{"compound": "Ag2POF5", "space_group": "#44", "method": "SevenNet-l3i5 (machine-learned potential)", "lowest ω_opt(Γ) (< 0 if imaginary) [cm^-1]": -29.25}
{"compound": "tetrataenite (NiFe)", "system": "shear strain of +2.4% between the [001] and [100] directions", "method": "MACE-MPA-0 (machine-learned potential)", "E(ε) − E(0) [meV atom⁻¹]": 2.354, "tangential stress [GPa]": 2.760}
{"compound": "In2Al2NP3", "space_group": "Amm2", "system": "-4.5% biaxial strain in the (001) plane, other dimensions held", "method": "HSE06", "E(ε) − E(0) [meV atom⁻¹]": 57.11, "average in-plane normal stress (+ tensile, − compressive) [GPa]": -11.20}
{"compound": "Ga3PAs2", "space_group": "I-4m2", "system": "+1.2% biaxial strain in the (001) plane", "method": "HSE06", "theoretical smallest direct gap [eV]": 1.610}
{"compound": "Tl2GeClBr3", "space_group": "#71", "method": "BEEF-vdW", "theoretical bandgap [eV]": 1.57}
{"compound": "La2FeZnO6", "space_group": "#148", "system": "at a pressure of 20 GPa", "method": "r2SCAN", "remark": "doubtful", "lowest ω_opt(Γ) (< 0 if imaginary) [cm^-1]": 43.34}
{"compound": "Cu2WBr6", "space_group": "#148", "method": "rVV10", "remark": "doubtful", "V/N [A^3/atom]": 26.1}
{"compound": "LaSeO3Cl", "space_group": "#11", "method": "HISS", "remark": "without LO-TO splitting", "highest phonon wavenumber at q = 0 (without LO–TO splitting) [cm^-1]": 923}
{"compound": "AlS", "space_group": "#194", "system": "at a pressure of 6 GPa", "method": "HSE06+D3", "unit-cell parameter a [angstrom]": 3.458, "c [angstrom]": 14.84, "density [g cm⁻³]": 2.552, "⟨d_NN⟩ [angstrom]": 2.263, "shortest S–neighbor distance in the first coordination shell [angstrom]": 2.263, "longest S bond length in the first coordination shell [angstrom]": 2.263}
{"compound": "K2VBr3F", "space_group": "Immm", "method": "optB88-vdW", "remark": "not the ground state", "magnetization M [Bohr magnetons per atom]": 0.43}
{"compound": "ScSb", "space_group": "#194", "method": "HSE06", "DOS near E_F (about ±0.2 eV) [states/eV per atom]": 0.055}
{"compound": "CoCuSn4", "space_group": "#123", "method": "PBEsol", "lowest ω_opt(Γ) (< 0 if imaginary) [cm^-1]": 64.55, "basal-plane resistivity due to electron-phonon scattering at 300 K [μΩ cm]": 15.84, "phonon-induced electrical resistivity in the c direction at 300 K [μΩ cm]": 12.99, "total EPC strength λ": 0.291, "electron mean free path at 300 K [nm]": 10.38}
{"compound": "zinc-blende AlSb", "system": "(001) biaxial strain, ε = -2.4%", "experimental value": "unstrained AlSb (F-43m): smallest direct gap = 2.22 eV (300 K)", "method": "HSE06", "theoretical smallest direct gap [eV]": 2.392, "E(ε) − E(0) [meV atom⁻¹]": 10.09, "average in-plane normal stress (+ tensile, − compressive) [GPa]": -2.333}
{"compound": "ZrMoSi2", "space_group": "Pmm2", "method": "r2SCAN", "formation energy per atom [eV per atom]": -0.32}
{"compound": "SrBiPO6", "space_group": "#149", "method": "PBEsol", "remark": "doubtful", "m_h* (harmonic average over directions) [m₀]": 4.222}
{"compound": "K2Li4PSb", "space_group": "#25", "method": "PBEsol+D4", "remark": "doubtful", "static dielectric constant": 11.4}
{"compound": "VP2", "space_group": "#12", "system": "under uniaxial strain of -0.8% in the [001] direction", "method": "r²SCAN+D3(BJ)", "DOS near E_F (about ±0.2 eV) [states/eV per atom]": 0.125, "E(ε) − E(0) [meV atom⁻¹]": 0.885, "uniaxial normal stress (compression negative) [GPa]": -2.729}
{"compound": "zinc-blende SiGe", "space_group": "#216", "system": "at a pressure of 1.5 GPa", "experimental value": "Si0.5Ge0.5 (diamond-type random alloy, Fd-3m): highest zone-centre phonon = 490 cm⁻¹ (film, 300 K, Raman scattering)", "method": "r2SCAN", "remark": "without LO-TO splitting", "highest phonon wavenumber at q = 0 (without LO–TO splitting) [cm^-1]": 423}
{"compound": "KBrF2", "space_group": "P63/mmc", "method": "r2SCAN", "remark": "without LO-TO splitting", "highest phonon wavenumber at q = 0 (without LO–TO splitting) [cm^-1]": 509}
{"compound": "Ba2SiF8", "space_group": "C2/m", "method": "PBEsol", "remark": "without LO-TO splitting", "highest phonon wavenumber at q = 0 (without LO–TO splitting) [cm^-1]": 776}
{"compound": "HfZrB4", "space_group": "#47", "method": "r2SCAN", "remark": "without LO-TO splitting", "highest phonon wavenumber at q = 0 (without LO–TO splitting) [cm^-1]": 807}
{"compound": "Li2ClI", "space_group": "#122", "system": "(001) biaxial strain, ε = +1.5%", "method": "PBEsol", "static dielectric constant": 5.2}
{"compound": "CaYAuAg", "space_group": "#216", "method": "PBEsol", "Debye temperature from elastic wave velocities [K]": 223.0}
{"compound": "Hg3Te2Cl2", "space_group": "#199", "experimental value": "volume = 29.01 Å³/atom (diffraction)", "method": "mBEEF", "V/N [A^3/atom]": 32.5}